Calculated properties

HfAg2BaSe3S (space group P1) by PET-OMat-S+D3(BJ) (machine-learned potential) → E_form -1.0 eV per atom
Sc2Ba2O5 (space group P4/mmm), at 3 GPa by TASK → calculated minimum vertical band gap 3.054 eV
Mg3BeTe4 (space group Cm) by r2SCAN meta-GGA → low-frequency dielectric constant 8
Mg3PbSeTe3 (space group P3m1) by AK13 → mean clamped-ion dielectric constant 4.974, isotropically averaged refractive index n(λ → ∞) 2.230
Zn3PtSr2 (space group R-3m) by r2SCAN meta-GGA → bulk resistivity × MFP, c direction 13.49 10⁻¹⁶ Ω m²
CuLaGe (space group P-6m2) by HSE06 hybrid DFT (remark: doubtful: it includes the strain energy of another functional's geometry) → E_form -0.7 eV per atom
In3P2Sb (space group Cm) by PET-MAD-S 1.6+D3(BJ) (machine-learned potential) → Hill shear modulus 25.60 GPa, Young's modulus E in the Hill approximation 66.86 GPa, max. Γ phonon freq. (computed cell) 326.3 cm^-1, ν_VRH 0.306, calculated Vickers hardness (empirical relation) 3.865 GPa, longitudinal sound velocity vl (polycrystalline) 4.199 km s⁻¹
MgWO4 (magnesium tungstate) (space group C2/c) by rVV10 → average volume per atom 12 Å³/atom; vs measured: MgWO4 (P2/c): volume 10.98 Å³/atom (diffraction)
Hf3STe4Se (space group P1) by r²SCAN+D3(BJ) → crystallographic density Dx 7.350 g/cm3, average nearest-neighbor distance 2.700 Å, a 6.713 Å, length of lattice vector b 6.723 Å, c 7.638 Å, avg. distance from Se to its 3 NNs 2.667 Å
Ni5In (space group P-62m) by HSE06 hybrid DFT → density of electronic states g(E) within roughly 0.2 eV on either side of the Fermi level 0.329 states/eV per atom, electron spin polarization in an energy window around EF -25.55 %, largest on-site spin moment 0.888 μ_B
Ni5Ag (space group Cmmm), on the lattice of Ni5In by r2SCAN meta-GGA → density of electronic states g(E) within roughly 0.2 eV on either side of the Fermi level 1.271 states/eV per atom, electron spin polarization in an energy window around EF -76.31 %, largest on-site spin moment 0.788 μ_B
NbZrN2 (space group Pmma) by HSE06 hybrid DFT → calculated bandgap 0.0 eV
SnAl4SiS2 (space group I-4) by DFT-LDA → average volume per atom 22 Å³/atom
Ga2Te3 (gallium(III) telluride) (space group I4_1md) by r2SCAN meta-GGA → max. Γ phonon freq. (computed cell) 254.0 cm^-1
Nb3CON (space group Imm2) by optPBE-vdW → density of electronic states g(E) within roughly 0.4 eV on either side of the Fermi level 0.203 states/eV per atom, mixing energy relative to Nb3CN2 and Nb3CO2 in the Amm2 structure -42.45 meV per atom
VCu3 (space group I4/mmm), on the lattice of VNi3 by r2SCAN meta-GGA → density of electronic states g(E) within roughly 0.2 eV on either side of the Fermi level 0.701 states/eV per atom, mean Fermi velocity ⟨vF⟩ 2.392 10⁵ m/s, electron spin polarization in an energy window around EF 49.06 %, largest on-site spin moment 1.603 μ_B
Ni10AuAg (space group C2/m) by HSE06 hybrid DFT (remark: doubtful: the cell isn't fully relaxed) → E_form 0.0 eV per atom
BaRh3B2 (space group P6/mmm), +2% biaxial strain in the (0001) plane by optB88-vdW → density of electronic states g(E) within roughly 0.2 eV on either side of the Fermi level 0.296 states/eV per atom, energy difference ΔE with respect to the unstrained lattice 12.46 meV per atom, avg. in-plane stress (+ = tension) 6.881 GPa
SnSiGe2 (space group Fmm2), +4.5% biaxial strain in the (010) plane by HSE06 hybrid DFT → density of electronic states g(E) within roughly 0.2 eV on either side of the Fermi level 0.045 states/eV per atom
CdCaGe (space group P4/nmm), on the lattice of CaMgGe by r2SCAN meta-GGA → calculated bandgap 0.0 eV
AgAuScY (space group F-43m) by vdW-DF3-opt1 (remark: without LO-TO splitting) → maximum zone-center phonon frequency (no LO-TO splitting) 183 cm^-1
InOCl (indium oxychloride) (space group Pmmn) by M06-2X → calculated bandgap 7.2 eV
Rb2MgCdF6 (space group Fm-3m) by PET-MAD-S 1.6 (machine-learned potential) → Hill shear modulus 33.19 GPa, Young's modulus E in the Hill approximation 85.65 GPa, elastic stiffness coefficient c11 123.5 GPa, elastic stiffness coefficient c12 40.44 GPa, elastic stiffness coefficient c44 28.56 GPa, ν_VRH 0.290
Pd2Ti (space group I4/mmm), +3% uniaxial strain along [100], other dimensions held by DFT (PBEsol) → calculated bandgap 0.0 eV